DFT results

| Crystal | Space group | Functional | Cell volume per atom [Å3/atom] | lab value |
|---|---|---|---|---|
| C10H4N4S4 | P21/c | rVV10 | 13 | volume 13.06 Å³/atom (291 K, diffraction) |